Computed values

M'-YTaO4 (space group P2/c) by PET-OMAD-S (machine-learned potential) -> volume per atom 12.1 Å³ per atom; vs experiment: volume 12.22 Å³/atom (diffraction)
magnesium germanium diphosphide (MgGeP2) (space group #122) by PBE -> volume per atom 22.5 Å³ per atom
TiHfSrBaO6 (space group #25) by SevenNet-0 (machine-learned potential) -> volume per atom 13.8 Å³ per atom
Pb5SSe2Te2 (space group #160) by PET-OMAD-S (machine-learned potential) -> volume per atom 29.8 Å³ per atom
W2Nb (space group #164) by PBE -> volume per atom 16.6 Å³ per atom
NbTaLiNaO6 (space group #146) by MACE-MPA-0 (machine-learned potential) -> volume per atom 11.8 Å³ per atom
α-disodium disulfide (space group #189) by PET-OMAD-S+D3(BJ) (machine-learned potential) -> volume per atom 20.8 Å³ per atom; vs experiment: NaS (R-3m): volume 26.23 Å³/atom (diffraction)
Ga2Al2N3As (space group Cm) by SevenNet-0 (machine-learned potential) -> volume per atom 13.9 Å³ per atom
B2 AlPt (space group #221) by SevenNet-l3i5 (machine-learned potential) -> volume per atom 14.8 Å³ per atom
α-quartz germanium(IV) oxide by rigid-ion Morse (force field) -> volume per atom 16.6 Å³ per atom; vs experiment: volume 13.53 Å³/atom (diffraction)
LaCsNF (space group #160) by PET-MAD-S 1.6+D3(BJ) (machine-learned potential) -> volume per atom 22.2 Å³ per atom
TlGaTeSe (space group Ima2) by PBEsol -> volume per atom 27.5 Å³ per atom
CoAl (space group #123) by EAM (force field) -> volume per atom 10.9 Å³ per atom
SrZrO3 (space group Imma) by PBE -> volume per atom 14.4 Å³ per atom; vs experiment: SrZrO3 (Pnma): volume 13.79 Å³/atom (diffraction)
InAlSr6N6 (space group #174) by PW91 -> volume per atom 20.3 Å³ per atom
Zn2CdMgO4 (space group #156) by MACE-MPA-0 (machine-learned potential) -> volume per atom 13.4 Å³ per atom
TaSe4 (space group #124) by PBE -> volume per atom 23.4 Å³ per atom
Al4Y3LaO12 (space group #229) by PBE -> volume per atom 10.4 Å³ per atom
Sb4S3Te3 (space group #8) by SevenNet-l3i5 (machine-learned potential) -> volume per atom 31.6 Å³ per atom
WNbO4 (space group #65) by r2SCAN -> volume per atom 11.4 Å³ per atom
NiCoBr4 (space group #12) by rev-vdW-DF2 -> volume per atom 23.3 Å³ per atom
GeSi3O8 (space group C2/m) by rev-vdW-DF2 -> volume per atom 8.4 Å³ per atom
CaGe (space group #63) by r2SCAN -> volume per atom 24.6 Å³ per atom
hexagonal diamond Si (space group P63/mmc) by LAK -> volume per atom 20.4 Å³ per atom; vs experiment: Si (Fd-3m): volume 20.02 Å³/atom (298 K, diffraction)